Computed values

r²SCAN gives aluminium orthophosphate (AlPO₄) (#82) an average volume per atom of 15 Å^3/atom. In experiments on AlPO4 (P3121), the volume is 12.89 Å³/atom (diffraction).

HSE06@PBE gives YGaAlN₃ (#44) a theoretical bandgap of 2.7 eV.

LDA predicts that In₄BSb₅ (#8) (remark: doubtful) has a near-Fermi-level density of states (DOS, window half-width ≈ 0.2 eV) of 0.056 states/eV per atom.

SevenNet-0 (machine-learned potential) predicts that MgHgBi (F-43m) has a G_VRH of 3.27 GPa, an E_Hill of 9.58 GPa, a C11 of 47.46 GPa, a C12 of 43.55 GPa, a C44 of 4.62 GPa and a Poisson's ratio ν_H in the Hill approximation of 0.464.

PET-MAD-S 1.6 (machine-learned potential) predicts that Al₂InGaSe₆ (#164) has an average volume per atom of 24 Å^3/atom.

LDA gives Pd₂As (#36) (biaxial ε_∥ = -0.75%, (001) plane) a near-Fermi-level density of states (DOS, window half-width ≈ 0.4 eV) of 0.380 states/eV per atom.

HSE06@PBE gives PbTaSbO6 (F-43m) a theoretical bandgap of 4.7 eV.

GGA-PBEsol gives ordered Sn₁.₅Si₁.₅N₄ (#6) (biaxial ε_∥ = +1.2%, (010) plane) a theoretical smallest valence-to-conduction band gap at the same k-point of 1.271 eV.

r²SCAN predicts that Sb₂SiWO₈ (#6) (remark: doubtful: it includes the strain energy of another functional's geometry) has a heat of formation of -1.9 eV per atom.

r²SCAN predicts that Zr (Fm-3m) has a bulk elastic modulus of 90 GPa. In the lab, Zr (P63/mmc) shows a bulk modulus of 89.8 GPa.

GGA-PBEsol gives rock-salt SiC (Fm-3m) a near-Fermi-level density of states (DOS, window half-width ≈ 0.2 eV) of 0.140 states/eV per atom, a G_VRH of 217.6 GPa, an E_Hill of 509.4 GPa, a C11 of 426.5 GPa, a C12 of 173.5 GPa and a C44 of 312.8 GPa. Experimentally, SiC (phase not stated) has a shear modulus of 179 GPa (ceramic, armour-grade tile, density 3.152 g/cm3, ultrasonic). Experimentally, SiC (α, P63mc) has a Young's modulus of 430 GPa (polycrystal, dynamic resonance).

GGA-PBEsol gives Bi₂RuAlO₆ (#225) (P = 6 GPa) a near-Fermi-level density of states (DOS, window half-width ≈ 0.2 eV) of 0.426 states/eV per atom and a spin polarisation near the Fermi level of -15.11 %.

r²SCAN gives ThNi₂ (#227) a heat of formation of -0.3 eV per atom.

PET-OMat-S (machine-learned potential) gives Cd₆STe₅ (#8) a lowest q = 0 optical phonon frequency ν_opt (minus sign if imaginary) of 28.85 cm^-1.

PBE+U predicts that K₂MnVF₈ (#13) has a largest on-site spin moment of 3.860 μB.

GGA-PBEsol gives RbAg₄In₆ (#187) a heat of formation of -0.1 eV per atom.

WC gives Cd3Zn3SSe5 (P3m1) a heat of formation of -0.6 eV per atom.

PBE0@PBE gives In2GaAlN4 (I-4) (+3% biaxial strain in the (001) plane) a theoretical smallest valence-to-conduction band gap at the same k-point of 2.380 eV.

GGA-PBEsol predicts that a sheet of NiBi₂Te₄ has an avg. NN distance r_NN of 2.862 Å, a thickness between the outermost atoms of 10.83 Å, a unit-cell parameter a of 4.082 Å and a mean Ni-site bond distance (CN = 6) of 2.676 Å.

SevenNet-l3i5 (machine-learned potential) gives Be₂ZnCl₆ (#21) a heat of formation of -1.3 eV per atom.

r2SCAN+D3(BJ) predicts that CsCl-type LiAg (#221) has a C44 of 36.09 GPa and a Poisson's ratio ν_H in the Hill approximation of 0.368.

PW91 predicts that Nb₂CN (#156) has a near-Fermi-level density of states (DOS, window half-width ≈ 0.4 eV) of 0.395 states/eV per atom.

GGA-PBE gives Tm3Ni6Ga2 (Im-3m) a unit-cell parameter a of 8.816 Å.

SevenNet-l3i5 (machine-learned potential) predicts that In₂ScAlO₆ (#148) has a lowest q = 0 optical phonon frequency ν_opt (minus sign if imaginary) of 107.5 cm^-1.